DFT results

formula; space group; method; remark; ΔE_f [eV per atom]; measured
Pd8AuGe2; C2/m; MACE-MPA-0 (machine-learned potential); -; -0.33; -
NaInCr2O8; #12; HSE06 hybrid DFT; -; -1.59; -
MgZnSe2; R3m; r2SCAN meta-GGA; -; -1.14; -
Na2YAsO4; #10; r2SCAN meta-GGA; -; -2.15; -
Mn3Fe; #194; PET-OMat-S (machine-learned potential); -; -0.03; -
MgCu4P2; #136; HSE06 hybrid DFT; doubtful: it includes the strain energy of another functional's geometry; -0.28; -
Co2AgSb4; #166; OFR2; doubtful: it includes the strain energy of another functional's geometry; -0.01; -
Ba2WAgO6; C2/m; r2SCAN meta-GGA; -; -2.38; -
Y4AlSiNO8; #14; BLYP; doubtful: it includes the strain energy of another functional's geometry; -3.49; -
Au3In2; P-3m1; r2SCAN meta-GGA; -; -0.22; -
RhCo3; #44; HSE06 hybrid DFT; doubtful: it includes the strain energy of another functional's geometry; -0.01; -
Ca2ScTaO6; #123; SevenNet-0 (machine-learned potential); -; -3.10; -
CaAu4P2; Cmmm; DFT-LDA; doubtful: it includes the strain energy of another functional's geometry; -0.37; -
La3RhPd2Ga3; P-62m; DFT (PBEsol); -; -0.83; -
BaSrSn4O6; Amm2; r2SCAN meta-GGA; -; -2.00; -
Zr3Pt; Cmcm; HSE06 hybrid DFT; -; -0.63; -
CuIn2BiSe2; #119; DFT (PBEsol); -; -0.18; -
AgZn2GaS2Se2; #8; HSE06 hybrid DFT; -; -0.70; -
Cs5LiSbAs; R3m; r2SCAN meta-GGA; -; -0.53; -
NaCaYF6; P3; HSE06 hybrid DFT; -; -3.95; -
Ba2FePtO6; #225; DFT (PBEsol); -; -1.77; -
B5PAs2Sb2; I-4m2; WC; doubtful: it includes the strain energy of another functional's geometry; 0.12; -
GeBi2Te4; I-4m2; optB88-vdW; -; -0.05; GeBi2Te4 (R-3m): formation enthalpy = -149.8 kJ/mol (powder, 298 K, EMF of concentration cells)
CsK2I3; #164; AM05; -; -1.55; -